DFT results

| Crystal | Space group | Case | Functional | Remark | Theoretical band gap [eV] | experimental value |
|---|---|---|---|---|---|---|
| P4 W1 | C2/c | - | r2SCAN meta-GGA | - | 0.0 | - |
| O6 Ta2 V1 | C2/m | - | HSE06 hybrid DFT | - | 2.6 | - |
| Cd4 Mg1 S3 Se2 (112̄0) surface | R3m | 4.2 Å thick | MS0 | - | 2.6 | - |
| La3Ag2Al4 | - | (001) film, about 8 Å thick (on the ordered crystal's own axes), with In for the outermost Al | HSE12s | - | 0.0 | - |
| La3Ni2N3SbP | Cmcm | - | HSE06 hybrid DFT | - | 0.0 | - |
| cubic CaZrF6 | Fm-3m | (001) surface, 12.8 Å film | HISS | - | 10.0 | - |
| Mo3 V1 (010) surface | Immm | 10.9 Å thick | HSE12s | - | 0.0 | - |
| ZrTiV3Ir | R3m | - | DFT (PBEsol) | - | 0.0 | - |
| Ir2 Rh1 Sc4 (0001) surface | R3̄m | 14.6 Å thick | HSE06 hybrid DFT | - | 0.0 | - |
| ZrSnO4 | I-4m2 | (100) surface, 5.9 Å film | HSE06 hybrid DFT | - | 4.1 | - |
| F6 Sr1 Zn2 (010) surface | C2/m | 8.0 Å thick | N12 | - | 5.1 | - |
| Rh4 Sc5 Zr1 (110) surface | P4/mmm | 6.8 Å thick | HSE06 hybrid DFT | - | 0.0 | - |
| La2 Sb1 | Pnma | - | HSE06 hybrid DFT | - | 0.0 | La2 Sb1 (I4/mmm): band gap 0 eV (a metal, no gap) |
| Sb2 Sr2 Zn1 | Cmc2₁ | - | DFT (PBEsol) | - | 0.3 | - |
| Co1 Ta5 | C2/m | - | HSE06 hybrid DFT | - | 0.0 | - |
| antifluorite Li2S | Fm-3m | (110) surface, 12.0 Å film | DFT (PBEsol) | - | 3.5 | - |
| Co2 Ni1 Se4 (010) surface | C2/m | 7.1 Å thick | optPBE-vdW | - | 0.0 | - |
| S1 Se2 Sn2 Te1 (110) surface | Imm2 | 5.4 Å thick | HSE06 hybrid DFT | doubtful | 0.3 | - |
| Ba2 N1 (101̄1) surface | R3̄m | 10.1 Å thick | HSE06 hybrid DFT | - | 0.0 | bulk Ba2 N1 (R-3m): band gap 0 eV (metallic, no gap) |
| CaZn2GaAl | - | (100) film, about 10 Å thick ({100} on the underlying tetragonal axes), with In for the outermost Al | HSE06 hybrid DFT | - | 0.0 | - |
| Ba5 S1 Se3 Te1 | Cm | - | TASK | - | 3.3 | - |
| C1 Si8 Sn1 (010) surface | Cm | 3.7 Å thick | SCAN | - | 0.9 | - |
| MgRu2Ge2 | I4/mmm | - | DFT (PBEsol) | - | 0.0 | - |
| Ag2 Cr2 S6 Si1 (010) surface | C2/m | 10.2 Å thick | WC | not the ground state | 0.4 | - |